Calculated properties

| Formula | Symmetry | Case | Functional | Remark | Result | experimental value |
|---|---|---|---|---|---|---|
| ZnLa4CaSe8 | I-4 | - | PET-OMat-S (machine-learned potential) | - | volume 26.4 Å³/atom | - |
| MnFeAs | P-62m | - | LAK | - | density of states within about 0.2 eV of the Fermi level 0.410 states/eV per atom; spin polarisation near the Fermi level 24.56 %; largest spin moment on one atom 3.447 μB | MnFeAs (tetragonal, P4/nmm): ordered moment 3.6 μB (for Mn, 290 K) |
| CoRuMo2Ta4 | R-3m | -2% biaxial strain in the (0001) plane | MACE-MPA-0 (machine-learned potential) | - | volume 15.6 Å³/atom | - |
| ZrGeO4 | I-4m2 | +1.5% biaxial strain in the (110) plane | rigid-ion Morse (force field) | doubtful: it relaxed to a cell whose proportions differ from the given one's by over 8% | energy relative to the unstrained cell 4.835 meV/atom; mean in-plane stress, positive in tension 4.154 GPa | - |
| YLuO3 | R-3c | - | SevenNet-0+D3(BJ) (machine-learned potential) | - | formation energy -3.58 eV/atom | - |
| ScAlO3 | R3c | - | SevenNet-l3i5+D3(BJ) (machine-learned potential) | - | volume 9.8 Å³/atom | ScAlO3 (Pnma): volume 9.30 Å³/atom (293 K, diffraction) |
| Si-I | - | - | PBE0 | - | computed band gap 2.03 eV | band gap 1.12 eV (298 K) |
| SiC7 | P-43m | - | r²SCAN | without LO-TO splitting | highest zone-center phonon frequency 1250 cm-1 | - |